Computed values

[DFT-HSE06] ReO3-type calcium zirconium hexafluoride: theoretical Eg (direct) = 9.26 eV, theoretical band gap in the presence of spin-orbit coupling = 9.22 eV
[DFT-r2SCAN] tetragonal Mo2TaB2 (#127): crystallographic density Dx = 11.13 g/cm³, energy above the lowest-energy combination of other phases = 97 meV/atom, cohesive energy per atom = 6.82 eV per atom, total density of states (TDOS) at EF = 0.48 per eV per atom
[isotropic Eliashberg theory in r²SCAN] rhombohedral Zr4CN3 (#166): superconducting transition temperature from isotropic Eliashberg theory = 7.8 K
[DFT-r2SCAN] monoclinic ZrHf4C4 (#12): electrical resistivity at 300 K = 19.2 μΩ-cm
[DFT-r2SCAN] X2-yttrium oxyorthosilicate (10-1) surface: surface energy per unit area = 1.10 J/m²
[AMSET without the carriers' screening of phonons (r²SCAN's bands fitted to HSE06's, with spin-orbit coupling)] monoclinic indium sesquiselenide (In2Se3) (#9), temperature: 600, bands: hse06, carriers: holes, doping: 19: μp at 600 K from AMSET = 6 cm²/Vs, second-best-axis μp at 600 K computed with AMSET = 3 cm²/Vs, relative contribution of polar optical phonons to hole scattering in the pure crystal at 600 K = 90 %, intrinsic hole–polar-phonon scattering rate at 600 K = 270.4 per ps, μp from AMSET at 600 K and 10¹⁹ holes/cm³ = 6 cm²/Vs, p-type conductivity at p = 10¹⁹ cm⁻³ and 600 K (AMSET) = 9 S/cm
[DFT-r2SCAN] orthorhombic Sc2GeSe (#63): spin polarization P of the electric current (P < 0 for minority spin) = 0.00 %, minimum directional plasma frequency = 2.26 eV, plasma frequency maximized over polarization directions = 3.37 eV, resistivity scaling figure of merit ρ0 × λ = 25.5 10⁻¹⁶ Ω m², resistivity–mean free path product along the most favorable axis = 18.0 10⁻¹⁶ Ω m², resistivity scaling figure of merit ρ0 × λ (worst axis) = 39.0 10⁻¹⁶ Ω m²
[PBEsol, harmonic] monoclinic ZnTeO4 (#13), element: Te: PBEsol rms displacement of Te along one axis at 298 K = 0.059 Å
[DFT-r2SCAN] orthorhombic Ti3HfN2 (#38): ΔEf = -1.42 eV per atom
[DD-RSH-CAM with r²SCAN's spin-orbit coupling] monoclinic Nb7LaO12 (#14): theoretical energy gap = 1.22 eV
[DFT-r2SCAN] trigonal AuGeTe (#156): electrical resistivity at 300 K = 20.1 μΩ-cm
[DFT-r2SCAN] TiRhAs (Pnma), (210) surface: surface energy per unit area = 1.43 J/m²
[r²SCAN+U] Ag2CrO2 (P-3m1) (remark: without scattering by electrons or spins; metallic, and in good metals electrons carry most of the heat; the lattice part leaves out scattering by electrons, so may be too high): a-axis lattice thermal conductivity κ_lat at 300 K (r2SCAN+U, phonon BTE) = 21.42 W/m·K, r2SCAN+U phonon thermal conductivity in the b direction at 300 K from the Boltzmann transport equation = 21.42 W/m·K, κL along c at 300 K (r2SCAN+U, phonon BTE) = 3.70 W/m·K, lattice thermal conductivity along the most conductive direction at 300 K (BTE, r2SCAN+U) = 21.42 W/m·K, orientation-averaged κph at 300 K with all elements monoisotopic (Boltzmann transport, r2SCAN with a Hubbard U correction) = 15.72 W/m·K
[r²SCANh] tetragonal ScRbTe4 (#125): theoretical Eg (direct) = 1.28 eV, theoretical band gap in the presence of spin-orbit coupling = 0.54 eV, crystallographic density Dx = 5.25 g/cm³, energy above the lowest-energy combination of other phases = 26 meV/atom
[DFT-r2SCAN] HgZnSeS (R3m): r2SCAN-BTE κl ∥ a at 300 K = 2.36 W/m·K, b-axis lattice thermal conductivity at 300 K from the Boltzmann transport equation with r2SCAN = 2.36 W/m·K, c-axis κ_lat at 300 K from first-principles Boltzmann transport (r²SCAN) = 1.21 W/m·K, mean free path above which phonons carry half of the heat at 300 K (Boltzmann transport, r²SCAN) = 13.6 nm, lattice contribution to the thermal conductivity at 300 K (directional average, single isotope per element, r2SCAN + BTE) = 2.00 W/m·K, r2SCAN BTE 4ph share of heat-carrying phonon scattering at T = 300 K = 33.8 %
[DFT-r2SCAN] orthorhombic GaMg3Li (#63): crystallographic density Dx = 2.60 g/cm³, energy above the lowest-energy combination of other phases = 16 meV/atom, cohesive energy per atom = 2.06 eV per atom, total density of states (TDOS) at EF = 0.25 per eV per atom
[PBEsol, with the gap widened to HSE06's] hexagonal GaInO3 (#194): ion-clamped dielectric constant (Eg increased to the HSE06 value) = 4.0, static relative permittivity εr with the bandgap opened to match HSE06 = 12.3
[DFT-r2SCAN] SnNb2O6 (C2/c): V/N = 13.0 A^3/atom [expt.: volume = 12.87 Å³/atom (diffraction)]
[DFT-PBEsol] orthorhombic tetraindium tritelluride (In4Te3) (#58): rigidity modulus = 17 GPa, elastic modulus = 44 GPa
[DFT-HSE06] monoclinic WLu2O6 (#13): ΔEf = -3.08 eV per atom
[r²SCAN+rVV10] defect chalcopyrite zinc gallium sulfide (#82): ΔEf = -0.89 eV per atom
[r²SCAN+U] Rb3CuO2 (P21/c): theoretical Eg (direct) = 2.15 eV
[phonons alone in r²SCAN, at 300 K] orthorhombic Nb2B3 (#63): electronic mean free path ℓ at T = 300 K from r²SCAN, with any spin–orbit coupling correction included = 9.8 nm, intrinsic (phonon-limited) resistivity ρe-ph at T = 300 K (r²SCAN plus SOC correction, if any) = 11.79 μΩ-cm
[DFT-r2SCAN] tetragonal Ru4Mg4Y5 (#139), spin-orbit: if heavy: phonon-limited resistivity at 300 K along the most conductive direction (r2SCAN, with any spin-orbit correction) = 8.96 μΩ-cm, resistivity anisotropy ρ_max/ρ_min (r2SCAN, with any spin-orbit correction) = 1.61, phonon-limited resistivity at 77 K from the Ziman formula (r2SCAN, including any spin-orbit correction) = 1.71 μΩ-cm, temperature coefficient of resistivity (TCR) due to electron-phonon scattering at 300 K = 0.358 % per K, Drude relaxation time at 300 K (r2SCAN, with any spin-orbit correction) = 19.0 fs, Drude plasma frequency from r2SCAN, SOC-corrected where applicable = 5.01 eV